formula & symmetry & system & functional & remark & result & experiment \\
\hline
Pd4S & P-42_1c & - & HSE12 & - & calculated energy band gap 0.0 eV & - \\
SnPtS2Se2 & C2/m & -1.6% axial strain in the [001] direction & r2SCAN+rVV10 & - & calculated energy band gap 0.5 eV & - \\
Cr3PtN & Pm-3m & - & r2SCAN & not the ground state; doubtful & volume per atom 11 A^3/atom & - \\
zinc-blende MgSe & - & +1.5% (001) biaxial strain & PBEsol & without LO-TO splitting & maximum zone-center phonon frequency (no LO-TO splitting) 269 cm-1 & - \\
Ti2V2CN3 & Imm2 & - & rSCAN & - & DOS near E_F (about ±0.2 eV) 0.579 states/eV per atom & - \\
TaFePtPd & I-4m2 & -1% (001) biaxial strain & r2SCAN & - & a-axis length 3.818 Å; lattice parameter c 8.041 Å; ρ 15.25 g cm⁻³; mean distance to the closest neighbouring atom 2.700 Å; min. Fe–1NN distance 2.700 Å; maximum first-shell bond length around iron 2.772 Å & - \\
LaYCu2Se4 & P-3m1 & - & r2SCAN & - & effective mass of electrons 0.74 m₀ & - \\
Mn2Al & Fmmm & - & PBEsol & - & DOS near E_F (about ±0.4 eV) 0.798 states/eV per atom & - \\
CdHg2Te3 & I-4m2 & - & PET-MAD-S 1.6 (machine-learned potential) & - & lattice thermal conductivity at 300 K, averaged over x, y and z 1.075 W m-1 K-1; 300 K lattice thermal conductivity (LTC) transverse to the c axis 1.121 W m-1 K-1; κ_L along the c axis at 300 K 0.982 W m-1 K-1; Tr(κ_L)/3 at 300 K with zero isotopic mass variance 1.078 W m-1 K-1 & - \\
BaSnTeO6 & P-6c2 & - & SevenNet-l3i5 (machine-learned potential) & - & volume per atom 17 A^3/atom & - \\
1T-HfS2 & P-3m1 & +2.4% uniaxial strain along [1-100] & r2SCAN+rVV10 & - & calculated E_g (direct) 2.074 eV & - \\
CaPb2F6 & Immm & on the lattice of SrPb2F6 & HSE06 & - & calculated E_g (direct) 6.156 eV & - \\
rutile GeO2 & P42/mnm & - & r2SCAN & - & lowest q = 0 optical phonon frequency ν_opt (minus sign if imaginary) 166.5 cm-1; one-third of the trace of the high-frequency dielectric tensor 4.009; static refractive index n(0) averaged over directions 2.002; birefringence Δn (n_e − n_o) 0.081 & electronic permittivity = 4.4 (along c), refractive index = 2.05 (tetragonal, rutile); GeO2 (hexagonal, P3121): size of the birefringence = 0.04 \\
Mg3Cd2Se5 & I-4m2 & - & HSE06 & without LO-TO splitting & maximum zone-center phonon frequency (no LO-TO splitting) 321 cm-1 & - \\
Ba2AuO2I & R-3m & - & PBEsol & - & G_Hill 13.72 GPa; modulus of elasticity (Hill average) 37.19 GPa; C11 67.06 GPa; C12 38.01 GPa; C13 28.17 GPa & - \\
HfNb2Te6 & P-31m & - & PBEsol+DMFT & - & calculated energy band gap 0.0 eV & - \\
TiTaAl6 & P4/mmm & - & r2SCAN & - & phonon-limited basal-plane resistivity at 300 K 14.79 μΩ·cm; c-axis electron-phonon resistivity at 300 K 18.58 μΩ·cm; EPC constant λ 0.120; electron mean free path λ (300 K) 17.84 nm & - \\
C16 Zr2Ni & I4/mcm & - & LAK & - & DOS near E_F (about ±0.4 eV) 1.024 states/eV per atom & - \\
CoPd5GeSi2 & Amm2 & - & r2SCAN & - & volume per atom 14 A^3/atom & - \\
InN & F-43m & +2% uniaxial strain along [110] & LDA & - & calculated energy band gap 0.0 eV & unstrained InN (zincblende, F-43m): band gap = 0.61 eV (direct) \\
chalcopyrite MgSiP2 & - & - & HSE06 & - & calculated energy band gap 2.0 eV & band gap = 2.03 eV (chalcopyrite, 298 K, pseudodirect, E perpendicular to c, photoconductivity) \\
RbK2P & Fm-3m & - & DD-RSH-CAM & - & calculated E_g (direct) 1.824 eV & - \\
BaSrHf2O6 & R3 & strained +0.75% in shear between [0001] and [11-20] & HSE06 & - & calculated E_g (direct) 6.133 eV & - \\
HfZrTiSe6 & P3m1 & - & PBEsol & doubtful: it includes the strain energy of another functional's geometry & E_form -1.2 eV atom⁻¹ & - \\
ScAlN2 & P4/nmm & - & PET-OMAD-S (machine-learned potential) & - & incompressibility 215 GPa & - \\
HfAlSe & P4/nmm & - & HSE06 & - & incompressibility 113 GPa & - \\
La2TiNbGe2 & P-4m2 & - & r2SCAN & - & volume per atom 24 A^3/atom & - \\
MgSO4 & I-4 & -1% uniaxial strain along [001] & PBEsol & - & calculated E_g (direct) 5.676 eV & - \\
Ga2Sb & P6_3/mmc & -1.2% axial strain in the [0001] direction & SCAN & - & stress along the uniaxial loading direction (positive for tension) -0.333 GPa & - \\
YZrZn2 & P4/mmm & - & r2SCAN+SOC & - & DOS near E_F (about ±0.2 eV) 0.723 states/eV per atom; ⟨v_F⟩ 2.678 10⁵ m/s & - \\
Sc3InN4 & Cmmm & - & HSE06 & - & calculated energy band gap 1.9 eV & - \\
InSbSeTe2 & C2/m & +1% axial strain in the [010] direction & optB88-vdW & doubtful: the gap is so narrow that the bands may be crossed or inverted & calculated E_g (direct) 0.205 eV & - \\